Calculated properties

At the PBEsol+SOC level, a (0001) film of Fe2Co2Ge (about 12 Å thick (on the ordered crystal's own axes), with Ni for the outermost Fe) shows a total magnetic moment per atom of 1.2 μB per atom. At the rVV10 level, Ti2VSe6 (C2/m) shows a total magnetic moment per atom of 0.1 μB per atom. At the DFT (LDA) level, Pu2Zn3Ga (R-3m) shows a total magnetic moment per atom of 1.8 μB per atom. At the PBEsol+SOC level, Fe2PtPdNi2 (P4/mmm, #123) shows a total magnetic moment per atom of 1.2 μB per atom. According to HISS, the (100) face of SrPdMnGe2 (I-4m2, #119) (8.5 Å film) has a total magnetic moment per atom of 0.7 μB per atom. According to DFT (r2SCAN), the (110) face of Pt2NiAg (P4/mmm, #123) (7.7 Å film) has a total magnetic moment per atom of 0.4 μB per atom. According to vdW-DF-C09, FeRh2Pt (I-4m2, #119) has a total magnetic moment per atom of 0.9 μB per atom. At the DFT (LDA) level, a (110) film of IrCoAl2 (about 10 Å thick) shows a total magnetic moment per atom of 0.0 μB per atom. At the HSE12s level, a (110) film of Mn2CoZn (about 8 Å thick, with Mg for the outermost Zn) shows a total magnetic moment per atom of 2.5 μB per atom. According to BEEF-vdW, U4Pd3PtAu16 (P-43m) has a total magnetic moment per atom of 0.4 μB per atom. At the rVV10 level, VPdTe4 (Cm) shows a total magnetic moment per atom of 0.2 μB per atom. According to DFT (r2SCAN), the (0001) face of CoNi3Cu2 (P-3m1, #164) (18.2 Å film) has a total magnetic moment per atom of 0.6 μB per atom. According to DFT (r2SCAN), the (010) face of RbCo3O6 (C2/m, #12) (8.4 Å film) has a total magnetic moment per atom of 0.4 μB per atom. At the DFT-PBEsol level, Co4Pt3Mn2 (C2/m, #12) shows a total magnetic moment per atom of 1.5 μB per atom. According to PBEsol+SOC, EuIr2Si2 (I4/mmm, #139) has a total magnetic moment per atom of 1.3 μB per atom. At the TM level, TmSb (Fm-3m, #225) shows a total magnetic moment per atom of 0.8 μB per atom. At the HSE12 level, CrMo2C2 (C2/m) shows a total magnetic moment per atom of 0.4 μB per atom. At the r2SCAN+rVV10 level, a sheet of MnSn2O2Cl2 (C2/m, #12) (1 layer) (remark: not the ground state) shows a total magnetic moment per atom of 0.7 μB per atom. According to DFT (r2SCAN), a (11-20) film of TiAuAl (about 11 Å thick, with Sn for the outermost Al) (remark: doubtful) has a total magnetic moment per atom of 0.1 μB per atom. According to hybrid DFT (HSE06), the (10-11) face of Cr2Pd2C (R-3m, #166) (9.6 Å film) has a total magnetic moment per atom of 1.2 μB per atom. According to HISS, the (100) face of Hf4Fe (I4/m, #87) (11.5 Å film) has a total magnetic moment per atom of 0.1 μB per atom. At the DFT-PBEsol level, a (100) film of TiNb2Ga2 (about 14 Å thick (on the ordered crystal's own axes), with In for the outermost Ga) shows a total magnetic moment per atom of 0.1 μB per atom. At the hybrid DFT (HSE06) level, the (11-20) face of Mn2IrN (P-6m2, #187) (6.6 Å film) shows a total magnetic moment per atom of 2.2 μB per atom. Experimentally, MnGaGe (P4/nmm) has a saturation moment per atom of 0.5533 μB (4.2 K, saturation magnetization). According to hybrid DFT (HSE06), MnGaGe (I4/mmm, #139) has a total magnetic moment per atom of 1.0 μB per atom. According to DFT-PBEsol, V6AlSn (Pm-3, #200) has a total magnetic moment per atom of 0.2 μB per atom. At the DFT-PBEsol level, Fe8Ga (Immm, #71) shows a total magnetic moment per atom of 1.8 μB per atom. According to hybrid DFT (HSE06), Fe8Sn (I4/mmm) has a total magnetic moment per atom of 2.5 μB per atom. According to GAM, V2CrS6 (C2/m, #12) has a total magnetic moment per atom of 0.5 μB per atom. According to DFT (LDA), the (100) face of ZrCo2P2 (I4/mmm, #139) (5.5 Å film) has a total magnetic moment per atom of 0.0 μB per atom. At the HISS level, Gd2AgZn (P4/mmm, #123) shows a total magnetic moment per atom of 3.8 μB per atom. According to DFT (r2SCAN), a (11-20) film of LaCrAs2 (about 8 Å thick (on the ordered crystal's own axes)) has a total magnetic moment per atom of 0.8 μB per atom. According to DFT-PBEsol, the (11-20) surface of CsMnInCl6 (P312) (13.1 Å film) has a total magnetic moment per atom of 0.6 μB per atom.